Simulation summary

Formula & Symmetry & System & Theory & Remark & Top optical phonon [cm⁻¹] & expt. \\
\hline
tetragonal Sr$_2$CuO$_4$ & I4/mmm & - & DFT-PBEsol & without LO-TO splitting & 561 & - \\
tetragonal Cd$_2$GeSiAs$_4$ & I-4 & - & DFT (LDA) & without LO-TO splitting & 377 & - \\
rhombohedral TiNbC$_2$ & R3m & constrained to the TiCrC$_2$ lattice & DFT-HSE06 & without LO-TO splitting & 908 & - \\
tetragonal WGaAl$_2$ & I4/mmm & - & DFT-HSE06 & without LO-TO splitting & 380 & - \\
NaCl-type indium(III) arsenide & - & (001) plane strained biaxially by -2% & DFT-HSE06 & without LO-TO splitting & 143 & unstrained InAs (F-43m): highest zone-centre phonon 215 cm⁻¹ (polycrystal, far-infrared reflectivity) \\
SnPtS2Te2 & P2/m & -3.6% uniaxial strain along [100], other dimensions held & HSE06+D3(BJ) & without LO-TO splitting & 326 & - \\
cubic PdCuIn$_2$ & Fm-3m & - & DFT-PBEsol & without LO-TO splitting & 143 & - \\
orthorhombic Na$_3$Ba$_2$CaP$_2$As & Amm2 & - & DFT-PBEsol & without LO-TO splitting & 226 & - \\
tetragonal CuAgB$_2$S$_4$ & I-4 & (100) plane strained biaxially by +2.4% & DFT-PBEsol & without LO-TO splitting & 634 & - \\
orthorhombic NiAgCu$_3$ & Imm2 & (001) plane strained biaxially by -1.5% & DFT-r2SCAN & without LO-TO splitting & 266 & - \\
cubic AlNbO$_4$ (aluminium niobate) & F-43m & - & MACE-MPA-0 (machine-learned potential) & without LO-TO splitting & 939 & - \\
monoclinic SnH$_4$ (tin tetrahydride) & C2/c & - & PET-OMat-S+D3(BJ) (machine-learned potential) & without LO-TO splitting & 1868 & - \\
CaMg5P4 & P-3m1 & - & vdW-DF3-opt2 & without LO-TO splitting & 343 & - \\
hexagonal Sc$_4$SnO$_2$Se & P-6m2 & - & MACE-MPA-0 (machine-learned potential) & without LO-TO splitting & 301 & - \\
trigonal InSbSSe$_2$ & P3m1 & +3% shear deformation between [11-20] and [1-100] & PET-OMAD-S+D3(BJ) (machine-learned potential) & without LO-TO splitting & 237 & - \\
cubic indium(III) nitride & - & (001) plane strained biaxially by +1.2% & DFT-PBEsol & without LO-TO splitting & 450 & InN (F-43m): highest zone-centre phonon 457 cm⁻¹ (film, Raman scattering) \\
tetragonal Al$_3$TiRh$_4$ & P4/mmm & - & DFT-PBEsol & without LO-TO splitting & 374 & - \\
trigonal In$_2$Al$_2$NSb$_3$ & P3m1 & - & DFT-PBEsol & without LO-TO splitting & 506 & - \\
tetragonal MgCdZn$_2$S$_4$ & P-42m & (001) plane strained biaxially by +1% & PET-OMAD-S (machine-learned potential) & without LO-TO splitting & 349 & - \\
MnGa & P213 & at 5 GPa & DFT-HSE06 & without LO-TO splitting & 233 & - \\
orthorhombic HfCo$_5$ & Cmmm & - & SevenNet-0 (machine-learned potential) & without LO-TO splitting & 226 & - \\
cubic YZrF$_6$ & Fm-3m & under uniaxial strain of +1.5% in the [110] direction & DFT-r2SCAN & without LO-TO splitting & 532 & - \\
In7N3Sb4 & R3 & at 6 GPa & DFT-r2SCAN & without LO-TO splitting & 541 & - \\
cubic Mg$_4$LaY & F-43m & (110) plane strained biaxially by -4.5% & DFT-r2SCAN & without LO-TO splitting & 352 & - \\
orthorhombic tin(II) selenide & Pnma & under uniaxial strain of +0.8% in the [100] direction & rVV10 & without LO-TO splitting & 172 & - \\
ZrTiPt2Si2 & P-4m2 & - & DFT (LDA) & without LO-TO splitting & 357 & - \\
trigonal Mn$_6$N & P-31m & - & DFT-r2SCAN & without LO-TO splitting & 668 & - \\
monoclinic CdAlSiN$_3$ & P2$_1$ & - & DFT-HSE06 & without LO-TO splitting & 917 & - \\
rhombohedral PbSnS$_2$ & R3m & - & DFT-HSE06 & without LO-TO splitting & 250 & - \\
rhombohedral In$_3$AlN$_4$ & R3m & - & DFT-r2SCAN & without LO-TO splitting & 759 & - \\
rhombohedral ScInS$_2$ & R3m & - & DFT-PBEsol & without LO-TO splitting & 315 & - \\
tetragonal Na$_2$HgO$_2$ & I4/mmm & under uniaxial strain of -1% in the [100] direction & DFT-PBEsol & without LO-TO splitting & 621 & - \\